Calculated properties

monoclinic PtPd$_3$Ge$_4$ [Pm] by MS2 => average DOS within approximately ±0.2 eV of the Fermi level 0.281 states/eV per atom
orthorhombic ZrPtSi$_2$ [Pmc2$_1$] by PBEsol => average DOS within approximately ±0.2 eV of the Fermi level 0.498 states/eV per atom
tetragonal Ag$_2$In$_2$SnSb [P$\bar{4}$m2] by MACE-MPA-0 (machine-learned potential) => lowest zone-centre optic mode frequency (negative when imaginary) 21.76 cm⁻¹
WMo2CrN4 [P3m1], -0.5% biaxial strain in the (0001) plane by WC (remark: doubtful) => average DOS within approximately ±0.2 eV of the Fermi level 0.468 states/eV per atom
ZrTi5C2N2 [C2] by GFN1-xTB (tight binding) (remark: without LO-TO splitting) => highest optical phonon frequency at Γ 558 cm⁻¹
WTiO4 [Cmmm] by PBE => average DOS within approximately ±0.2 eV of the Fermi level 0.624 states/eV per atom, modulus of rigidity (Hill average) 110.0 GPa, E$_{Hill}$ 285.4 GPa
tetragonal Sb$_2$S$_2$Te [I4$_1$md] by r2SCAN (remark: doubtful: it includes the strain energy of another functional's geometry) => ΔH$_f$ -0.07 eV/atom
tetragonal CSi$_3$ [P$\bar{4}$m2], under 3 GPa by PBE => atomic volume 14.5 Å^3/atom
monoclinic KMnS$_2$ [C2/c] by PBE => shortest K–neighbor distance in the first coordination shell 3.335 Å, maximum distance from K to its first-shell neighbors 3.531 Å
monoclinic Cu$_2$NiSn [Pm] by PBE (remark: doubtful: it includes the strain energy of another functional's geometry) => ΔH$_f$ -0.01 eV/atom; vs expt.: Cu2NiSn (alloy, Fm-3m): formation enthalpy = -56.39 kJ/mol (298 K, tin solution drop calorimetry)
cubic Mg$_4$ZrSnO$_8$ [F$\bar{4}$3m] by r2SCAN => calculated smallest direct gap 3.310 eV
SnPb3O4 [I4mm], +1.2% biaxial strain in the (001) plane by HSE06 => calculated band gap 1.50 eV
cubic Cs$_2$ZrI$_6$ (cesium hexaiodozirconate) [Fm$\bar{3}$m] by PBEsol => atomic volume 42.5 Å^3/atom
monoclinic Ti$_3$IrSi$_4$ [Pm] by PBEsol => ΔH$_f$ -0.71 eV/atom
B1 neodymium monosulfide by r2SCAN => net magnetization 1.79 μB/atom
monoclinic CsSrCl$_3$ (cesium strontium chloride) [Cm], +1.5% [100] uniaxial strain by PET-OMAD-S+D3(BJ) (machine-learned potential) => atomic volume 34.1 Å^3/atom
rhombohedral In$_3$Al$_2$NSb$_4$ [R3m] by PBEsol => atomic volume 28.5 Å^3/atom
rhombohedral YGaN$_2$ [R$\bar{3}$m] by PET-OMAD-S+D3(BJ) (machine-learned potential) (remark: doubtful: the cell is unstable against strain in DFT) => modulus of rigidity (Hill average) 50.44 GPa, E$_{Hill}$ 138.5 GPa, c$_{11}$ 306.6 GPa, c$_{12}$ 143.6 GPa, c$_{13}$ 96.94 GPa, c$_{33}$ 342.9 GPa
W2Mo2S3Se5 [P3m1] by GFN1-xTB (tight binding) => atomic volume 18.4 Å^3/atom
orthorhombic TiHfSi$_4$ [F222] by PW91 => ΔH$_f$ -0.49 eV/atom
orthorhombic SnSeO$_5$ [Pnma] by HSEsol => calculated smallest direct gap 1.136 eV
MoCo2Al [Fm-3m] by LDA => atomic volume 12.0 Å^3/atom
monoclinic Hf$_3$ZrSe$_5$Te$_3$ [Pm], under biaxial strain of -3% in the (001) plane by PBE+D3(BJ) => length of lattice vector a 6.330 Å, cell parameter along the b axis 3.676 Å, cell parameter along the c axis 12.82 Å, theoretical density 7.819 g/cc, mean nearest-neighbour distance 2.696 Å, shortest Hf–neighbor distance in the first coordination shell 2.630 Å
orthorhombic Tl$_2$Cu$_2$SnS$_4$ [Ibam], under biaxial strain of +2.4% in the (100) plane by PET-OMat-S (machine-learned potential) => strain energy per atom 2.407 meV per atom, average of the two in-plane principal stresses (tension taken as positive) 0.670 GPa
hcp gold [P6$_3$/mmc] by EAM (force field) => lowest zone-centre optic mode frequency (negative when imaginary) 46.97 cm⁻¹
trigonal CdSiNSb [P3m1], under 0.5 GPa by PET-OMAD-S+D3(BJ) (machine-learned potential) => atomic volume 19.9 Å^3/atom
tetragonal Mn$_5$Co$_4$Ni [P4/mmm] by PBEsol => calculated band gap 0.00 eV
orthorhombic NaNiZrF$_7$ [Cmcm] by PBE+U => ΔH$_f$ -3.32 eV/atom
tetragonal V$_4$CrN$_5$ [I4/m], in the Ti$_4$CrN$_5$ lattice by LDA => average DOS within approximately ±0.2 eV of the Fermi level 0.911 states/eV per atom, spin polarisation of the electronic states near the Fermi level 19.91 %, maximum spin magnetic moment on a single atom 2.360 Bohr magnetons
cubic cesium tin tribromide [Pm$\bar{3}$m] by PBEsol => atomic volume 38.1 Å^3/atom
tetragonal KCs$_3$BrICl$_2$ [P4/mmm] by HSE06@PBE => calculated band gap 5.12 eV
monoclinic CdZnS$_2$ [Cm] by PBEsol => shortest S–neighbor distance in the first coordination shell 2.315 Å, maximum distance from S to its first-shell neighbors 2.515 Å